{"formula": "barium calcium oxide BaCa₆O₇", "sg": "Immm, no. 71", "xc": "HSE06 hybrid DFT", "theoretical band gap [eV]": 3.81}
{"formula": "yttrium zinc gallium oxide Y₂ZnGa₂O₇", "sg": "P6₃mc, no. 186", "xc": "DD-r²SCANH with spin-orbit coupling", "theoretical band gap [eV]": 5.27}
{"formula": "AsIn₃SSe₂", "sg": "R3m, no. 160", "xc": "HSE06+D3", "theoretical band gap [eV]": 1.07}
{"formula": "BiSBr", "sg": "Pnma", "xc": "HSE06 hybrid DFT", "theoretical band gap [eV]": 2.43, "experiment": "band gap = 1.95 eV (experimental value quoted from Springer Materials)"}
{"formula": "caesium magnesium chloride", "sg": "P6₃/mmc, no. 194", "xc": "HSE06 hybrid DFT", "theoretical band gap [eV]": 6.80, "experiment": "band gap = 8.5 eV"}
{"formula": "cadmium zinc telluride CdZnTe₂", "sg": "P4̄m2, no. 115", "xc": "HSE06 hybrid DFT", "theoretical band gap [eV]": 1.82}
{"formula": "potassium cerium fluoride K₂CeF₆", "sg": "P6̄2m, no. 189", "xc": "HSE06 hybrid DFT", "theoretical band gap [eV]": 4.41}
{"formula": "calcium phosphorofluoridate", "sg": "C2/m, no. 12", "xc": "r2SCAN meta-GGA", "theoretical band gap [eV]": 6.33}
{"formula": "β-GaO(OH)", "sg": "Pmn21", "xc": "DD-r²SCANH with spin-orbit coupling", "theoretical band gap [eV]": 6.31, "experiment": "GaO(OH) (α, Pnma): optical gap = 5.27 eV (direct allowed transition, sol-gel dip-coated film on quartz, UV-VIS absorption)"}
{"formula": "Cs2LiVS4", "sg": "Fddd", "xc": "DD-r²SCANH with spin-orbit coupling", "theoretical band gap [eV]": 3.63}
{"formula": "α-gallium(III) phosphate", "sg": "P3₁21, no. 152", "xc": "G0W0 with spin-orbit coupling", "theoretical band gap [eV]": 8.31, "experiment": "band gap = 7.1 eV"}
{"formula": "silver antimony ditelluride", "sg": "P3m1, no. 156", "xc": "HSE06 hybrid DFT", "theoretical band gap [eV]": 0.71, "experiment": "AgSbTe2 (alloy, Fm-3m): band gap = 0.3 eV (optical reflectance)"}
{"formula": "BInO₈P₂", "sg": "I4̄, no. 82", "xc": "HSE06 hybrid DFT", "theoretical band gap [eV]": 5.87}
{"formula": "NaSi3BO8", "sg": "P-1", "xc": "HSE06 hybrid DFT", "theoretical band gap [eV]": 7.27}
{"formula": "GeLi₂O₆W", "sg": "R3, no. 146", "xc": "an optimally tuned hybrid with spin-orbit coupling", "theoretical band gap [eV]": 5.07}
{"formula": "AsK₂Mn₂P", "sg": "P4mm, no. 99", "xc": "r2SCAN meta-GGA", "theoretical band gap [eV]": 1.26}
{"formula": "cesium copper zinc telluride CsCu₃ZnTe₃", "sg": "R3m, no. 160", "xc": "r²SCAN+rVV10", "theoretical band gap [eV]": 0.00}
{"formula": "barium bismuth oxide Ba₂BiO₄", "sg": "I4/mmm, no. 139", "xc": "r2SCAN meta-GGA", "theoretical band gap [eV]": 0.00}
{"formula": "AlC₂KN₄", "sg": "I4̄2d, no. 122", "xc": "HSE06 hybrid DFT", "theoretical band gap [eV]": 6.09}
{"formula": "Ca₄MgN₆Si₂", "sg": "Fddd, no. 70", "xc": "DD-r²SCANH", "theoretical band gap [eV]": 4.44}
{"formula": "Cd₅I₂Se₄", "sg": "P4̄m2, no. 115", "case": "start: r²SCAN", "xc": "GW (G0W0@r²SCAN)", "theoretical band gap [eV]": 2.28}
{"formula": "La6MgGe", "sg": "Fm-3m", "xc": "GGA-PBEsol", "theoretical band gap [eV]": 0.00}
{"formula": "sodium palladium sulfide Na₂PdS₂", "sg": "Immm, no. 71", "xc": "r²SCAN+rVV10", "theoretical band gap [eV]": 0.73}
{"formula": "rocksalt lithium chloride", "sg": "Fm3̄m, no. 225", "case": "start: r²SCAN", "xc": "GW (G0W0@r²SCAN)", "theoretical band gap [eV]": 9.66, "experiment": "band gap = 9.4 eV (rock salt, mostly low-temperature values)"}